Q: What does LDA give for Rh5Sn (#65)?
A: The mean atomic volume is 14.1 A^3/atom.

Task: estimate the PET-OMat-S (machine-learned potential) result for Rb4PI (R-3m).
Answer: formation energy -0.64 eV/atom

Task: estimate the rVV10 result for AgMgZn4 (P-6).
Answer: mean atomic volume 16.4 A^3/atom

Task: estimate the PBEsol result for Al4PAs3 (#160) (at 6 gigapascals) (remark: without LO-TO splitting).
Answer: top zone-centre optical mode 466 1/cm

Q: What does r2SCAN give for Pt2MgGa (#123)?
A: The electron-phonon resistivity at 300 K is 6.1 uOhm cm.

Task: estimate the HSE06+D3 result for silicon diselenide (#72) (at 4 gigapascals).
Answer: calculated electronic band gap 2.19 eV
Experiment gives SiSe2 (phase not stated) at ambient pressure a band gap of 2.4 eV.

Task: estimate the HSE06 result for B1 indium monoselenide (under uniaxial strain of +3% in the [001] direction, other dimensions fixed) (remark: without LO-TO splitting).
Answer: top zone-centre optical mode 91 1/cm
Experimentally, unstrained InSe (gamma (layered), R3m) has a highest zone-centre phonon of 227 cm⁻¹ (Raman).

Q: What does evGW0@r2SCAN give for Ag2HfI6 (R-3)?
A: The calculated electronic band gap is 2.96 eV.

Task: estimate the HSE06+BSE result for 4H-silicon carbide (under uniaxial strain of +2.4% in the [11-20] direction, other dimensions fixed).
Answer: n at 589 nm including e–h interaction 2.720
Experiment gives unstrained SiC (4H, P63mc) a refractive index of 2.7 (298 K).

Q: What does evGW0@r2SCAN give for In5AlP4As2 (#156) (+0.8% biaxial strain parallel to (0001))?
A: The calculated minimum vertical band gap is 1.232 eV.

Q: What does r2SCAN+D3(BJ) give for LiNbO3-type ZnGeO3 (R3c)?
A: The mean atomic volume is 9.5 A^3/atom.

Task: estimate the GW (G₀W₀@r2SCAN) result for CaGe3S4 (Pm) (+2.4% biaxial strain in the (010) plane, other dimensions held).
Answer: calculated electronic band gap 1.23 eV

Task: estimate the PBEsol result for VIrPd (P63/mmc) (remark: without LO-TO splitting).
Answer: top zone-centre optical mode 274 1/cm

Q: What does r2SCAN give for TiIrAl3 (#156)?
A: The ρλ figure of merit for c-axis transport is 11.38 10⁻¹⁶ Ω m².

Task: estimate the optB88-vdW result for SrCu2Al3 (#191) (keeping the SrAg2Al3 lattice).
Answer: near-Fermi-level density of states (DOS, window half-width ≈ 0.2 eV) 0.354 states/eV per atom

Task: estimate the PET-OMat-S (machine-learned potential) result for MgZn2As2 (#164).
Answer: Hill-averaged shear modulus GH 25.10 GPa, Hill-averaged Young's modulus 65.30 GPa, C11 104.6 GPa, C12 39.59 GPa, C13 27.89 GPa and C33 94.35 GPa

Task: estimate the LDA result for InVSe2 (#187).
Answer: near-Fermi-level density of states (DOS, window half-width ≈ 0.2 eV) 0.558 states/eV per atom and average electron speed at the Fermi level 3.508 10⁵ m/s

Task: estimate the HSE06 result for Sr2AlBiO6 (#87).
Answer: calculated minimum vertical band gap 2.486 eV

Q: What does r2SCAN give for Sc4Zn3Mg (#166)?
A: The mean atomic volume is 19.5 A^3/atom.

Task: estimate the PBEsol result for Co2Ir2Sb4TeSe3 (P1).
Answer: formation energy -0.38 eV/atom

Q: What does r2SCAN give for Ba2SiGeSe6 (#5) (remark: doubtful)?
A: The hole effective mass mh* harmonically averaged over directions is 0.992 m0.

Q: What does PBEsol give for alpha-tin monosulfide (#62) (-1.5% biaxial strain parallel to (001))?
A: The mean atomic volume is 23.3 A^3/atom.
In the lab, unstrained SnS (Pnma) shows a volume of 24.54 Å³/atom (diffraction).

Task: estimate the rVV10 result for Sn2Ge2S3Te (#6).
Answer: formation energy -0.38 eV/atom

Q: What does r2SCAN give for In2Al3N5 (#166) (at 5 gigapascals)?
A: The mean atomic volume is 9.8 A^3/atom.